With DFT (PBE), we obtain for BaCa2PbO in P4/mmm (biaxial ε∥ = +0.5%, (100) plane) a V/N of 28 Å³/atom.
With r2SCAN meta-GGA, we obtain for pyrite-type MgTe2 in Pa-3 (+1.5% biaxial strain in the (111) plane) a me* of 0.56 m0.
With rev-vdW-DF2, we obtain for PbGeMo2Te6 in R3 (biaxial ε∥ = +1%, (0001) plane) a unit-cell parameter a of 7.317 Å, a unit cell dimension c of 19.41 Å, a mass per unit volume of 6.851 g cm⁻³, an average distance from each atom to its closest neighbor of 2.777 Å, a shortest Pb nearest-neighbour distance of 3.111 Å and a d_max from Pb to its first coordination shell of 3.661 Å.
With rev-vdW-DF2, we obtain for SnI4 in P-43m a calculated min. direct gap of 0.489 eV. Experiment gives SnI4 (Pa-3) an optical gap of 2.6 eV (film, UV-vis absorption).
With GFN1-xTB (tight binding), we obtain for ordered Al0.5Ga0.5As in Pmc2_1 a V/N of 23 Å³/atom.
Calculations on AgBiBr4 in P2/m (under 1 GPa) with r2SCAN+D3(BJ) yield a calculated min. direct gap of 1.646 eV.
Calculations on Fe2RuNi2 in R-3m with DFT (PBEsol) yield a net magnetization of 1.1 Bohr magnetons per atom.
Calculations on Nb2MnFe in P4/mmm with MACE-MPA-0 (machine-learned potential) (remark: without LO-TO splitting) yield a highest phonon wavenumber at q = 0 (without LO–TO splitting) of 256 cm-1.
Calculations on AgFeNiAl in F-43m (in the RuFeNiAl lattice) with DFT (PBE) yield an average distance from each atom to its closest neighbor of 2.550 Å and a mean Ag-site bond distance (CN = 8) of 2.550 Å.
With r2SCAN meta-GGA, we obtain for InSe (indium(II) selenide) in I4/mcm a calculated min. direct gap of 0.644 eV. In experiments on InSe (hexagonal layered), the smallest direct gap is 1.4 eV.
Calculations on WMn2Sn in Fm-3m with revPBE yield a mean carrier speed at the Fermi energy of 2.785 10⁵ m/s.
Calculations on BaSrZrRuO6 in Pmmm with DFT (PBE) yield a net magnetization of 0.2 Bohr magnetons per atom.
With AM05, we obtain for MnCoNi6 in P4/mmm (+1.6% biaxial strain parallel to (001), zero out-of-plane strain) (remark: doubtful: it includes the strain energy of another functional's geometry) an E_strain of 10.33 meV atom⁻¹.
With DFT (PBE), we obtain for Be2Zn2S3Se in P3m1 (remark: without LO-TO splitting) a highest phonon wavenumber at q = 0 (without LO–TO splitting) of 590 cm-1.
With rigid-ion Morse (force field), we obtain for hexagonal germanium(IV) oxide a bulk modulus K of 10 GPa. Experimentally, it has a bulk modulus of 39.2 GPa (single crystal, high-pressure single-crystal X-ray diffraction).
With DFT (PBEsol), we obtain for SbO2 (antimony dioxide) in I4_1/amd a V/N of 16 Å³/atom. As measured, SbO2 (Pna21) has a volume of 12.90 Å³/atom (diffraction).
With DFT (PBE), we obtain for a sheet of GaS (+4.8% biaxial strain in its plane) a lowest zone-centre optic mode frequency (negative when imaginary) of 67.15 cm-1.
With PET-OMat-S (machine-learned potential), we obtain for Ta3IrO8 in P2/m a lowest zone-centre optic mode frequency (negative when imaginary) of 62.93 cm-1.
With MS2, we obtain for CsCl-type CaHg in Pm-3m (remark: doubtful: it includes the strain energy of another functional's geometry) an enthalpy of formation of -0.6 eV/atom. Experimentally, it has a formation enthalpy of -114 kJ/mol (298 K, Knudsen effusion mass spectrometry).
Calculations on L12 MnNi3 with r2SCAN meta-GGA yield a density of states within about 0.2 eV of the Fermi energy of 0.475 states/eV per atom, a mean carrier speed at the Fermi energy of 4.680 10⁵ m/s, a spin polarization around the Fermi energy of -19.91 % and a maximum site-projected spin moment of 3.561 μ_B. Experimentally, it has an ordered moment of 3.18 μB (powder, for Mn, ordered, W = 0.905, neutron diffraction).
Calculations on Ni2InSb in P2_1 with r2SCAN meta-GGA yield a density of states within about 0.2 eV of the Fermi energy of 0.462 states/eV per atom.
Calculations on Sn2AsF in Pmn21 (at 1 GPa) with GLLB-SC yield a calculated E_gap of 0.4 eV.
With PET-OMat-S (machine-learned potential), we obtain for CdCu3S4 in P3m1 a lowest zone-centre optic mode frequency (negative when imaginary) of 32.46 cm-1.
With PW91, we obtain for CdSiNSb in P3m1 (remark: without LO-TO splitting) a highest phonon wavenumber at q = 0 (without LO–TO splitting) of 827 cm-1.